Computed values

According to PBEsol, TaNiSi2 [Pmm2] has an E_form of -0.4 eV/atom.
As measured, SiO2 (P42/mnm) has an optical gap of 8.75 eV (single crystal, 290 K, optical absorption threshold). According to PBE, silicon(IV) oxide [Ima2] has a calculated smallest direct gap of 5.873 eV.
According to PBE, CdZnO2 [P3m1] (+1% biaxial strain in the (0001) plane) has an E_strain of 1.144 meV/atom and a mean biaxial stress (tension positive) of 1.353 GPa.
According to PBEsol, InGa2BP4 [P3m1] (10% unlike-species pairs, P3m1 ordering) (remark: doubtful: it includes the strain energy of another functional's geometry) has an energy per atom referenced to the P3m1-ordered phase with 20% unlike pairs of -0.797 meV/atom.
According to PET-OMAD-S (machine-learned potential), fluorite-type platinum dialuminide [Fm-3m] (+2% (001) biaxial strain, out-of-plane dimension fixed) has an E_strain of 11.91 meV/atom and a mean biaxial stress (tension positive) of 5.099 GPa.
According to vdW-DF-cx, FePdNiPt [P4/mmm] (under biaxial strain of +2.4% in the (001) plane) has a N(E) within ~0.2 eV of E_F of 0.920 states/eV per atom, a spin polarization near the Fermi level of -55.65 % and a largest local magnetic moment (spin contribution) of 3.063 μ_B.
At the vdW-DF-cx level, a nanosheet of Ge4SSeTe2 (+0.8% in-plane biaxial strain) shows a calculated E_gap of 0.8 eV.
According to PBE, PbCuTe2 [P4/mmm] has a volume of 29 Å³ per atom.
At the PBEsol level, a sheet of Ge2SSe (+2% uniaxial strain in its plane, at right angles to a shortest lattice vector) shows an a of 3.808 Å, an average distance from each atom to its closest neighbor of 2.442 Å, an out-of-plane distance between the outermost atoms of 2.482 Å, a shortest center-to-vertex distance in the S coordination polyhedron of 2.368 Å, a d_max from S to its first coordination shell of 2.515 Å and a resulting in-plane strain in the transverse direction of -0.894 %.
At the vdW-DF level, NbWTe4 [P-6m2] shows a calculated E_gap of 0.0 eV.
According to PET-OMat-S (machine-learned potential), a nanosheet of MoSTe (-1% in-plane biaxial strain) has an E_strain of 2.845 meV/atom and an avg. in-plane σ_2D (tension > 0) of -1.431 N/m.
According to PBEsol, Be2Zn2STe3 [Cm] has a ρ_calc of 5.182 g/cm3, an average distance from each atom to its closest neighbor of 2.330 Å, an a of 13.11 Å, a b-axis lattice constant of 4.012 Å, a c-axis lattice parameter of 6.965 Å and a β (conventional cell) of 99.55 degrees.
According to HSE03, Al4In7GaN12 [P3m1] has a calculated E_gap of 1.4 eV.
According to HSE06@PBE, MgCd3Se4 [Amm2] (+3% uniaxial strain along [100]) has a calculated E_gap of 1.6 eV.
At the rev-vdW-DF2 level, HfSiC2 [Pmm2] shows a N(E) within ~0.2 eV of E_F of 0.362 states/eV per atom and an average electron speed at the Fermi level of 5.960 10⁵ m/s.
According to MACE-MPA-0 (machine-learned potential), TiSiO4 [P-3m1] has a lowest zone-center optical phonon frequency (negative if imaginary) of -189.1 cm^-1.
According to r2SCAN, VGeSi [Fdd2] has an E_form of -0.2 eV/atom.
At the PBE level, ordered Sn0.5Ge0.5Se [R-3m] shows a volume of 25 Å³ per atom.
According to PBEsol, SrBiO2I [Cmcm] has a lowest zone-center optical phonon frequency (negative if imaginary) of 54.91 cm^-1, a mean clamped-ion dielectric constant of 5.067 and a long-wavelength refractive index n_∞ averaged over polarisation directions of 2.251.
According to PBEsol, zirconium(IV) selenide [I4_1/amd] has an E_form of -1.2 eV/atom.
At the rSCAN level, CdCoF4 [Cmmm] (spins alternating (001) planes) shows a magnetic moment per atom of 0.0 Bohr magnetons per atom.
At the PBEsol level, Ir2PtNiSi4 [Pm] shows a shortest center-to-vertex distance in the Pt coordination polyhedron of 2.387 Å and a d_max from Pt to its first coordination shell of 2.950 Å.
According to PBEsol, Lu2CoRu5B4 [Cmmm] (under biaxial strain of -1% in the (010) plane) has a volume of 12 Å³ per atom.
According to MACE-MPA-0 (machine-learned potential), RuIrO4 [Cmmm] has an E_form of -1.1 eV/atom.
At the PBEsol level, MnCo [P-6m2] (remark: doubtful) shows a N(E) within ~0.2 eV of E_F of 1.297 states/eV per atom.
As measured, GaAl2N3 (alloy, P63mc) has a band gap of 4.87 eV (film, optical transmittance and reflectance). According to PBE, GaAl2N3 [Immm] (under biaxial strain of -2% in the (001) plane) has a calculated E_gap of 2.6 eV.
At the r2SCAN+D3(BJ) level, AlBN2 [P-4m2] shows a volume of 8 Å³ per atom.
According to PBE, B5AlN3Sb3 [Pm] has a N(E) within ~0.4 eV of E_F of 0.259 states/eV per atom.
At the SevenNet-l3i5 (machine-learned potential) level, TiWNi3Al3 [R3m] (applied [11-20]–[0001] shear of +3.6%) shows an E_strain of 2.084 meV/atom and a shear component of the stress tensor of 1.373 GPa.
At the rev-vdW-DF2 level, Ga2TeSe [P63mc] (remark: without LO-TO splitting) shows a highest phonon wavenumber at q = 0 (without LO–TO splitting) of 283 cm^-1.
At the PBEsol level, Fe2SbBr [R-3m] shows a magnetic moment per atom of 1.3 Bohr magnetons per atom.
According to PBE+D3(BJ), Cu2PI [P-6m2] (at 6 GPa) has a volume change of -9.822 %.